Computed values

Formula  Symmetry  System  Method  Remark  Result  expt.
In2PbP2  Cmcm  -  GGA-PBEsol  -  distance from indium to the furthest atom in its first coordination sphere 3.225 Å  -
La2Au4AgPb  R-3m, rhombohedral  -  MACE-MPA-0 (machine-learned potential)  without LO-TO splitting  ω_max(Γ) 104 cm^-1  -
TlTaS3  Pnma  +0.75% uniaxial strain along [100]  PBE0@PBE  -  calculated minimum direct band gap 1.953 eV  unstrained TlTaS3 (chain structure of edge-sharing double octahedra, Pnma): band gap 0.78 eV (powder, optical measurement)
Pt  Fm-3m, cubic  -  PET-OMAD-S (machine-learned potential)  -  Voigt–Reuss–Hill shear modulus 39.35 GPa; polycrystalline Young's modulus (Hill) 112.5 GPa; elastic constant C11 296.7 GPa; elastic constant C12 247.0 GPa; elastic constant C44 53.58 GPa  shear modulus 64.1 GPa, Young's modulus 167 GPa (293 K), C11 346.7 GPa (fcc, 298 K), C12 254 GPa (fcc), C44 76.5 GPa (single crystal, 300 K)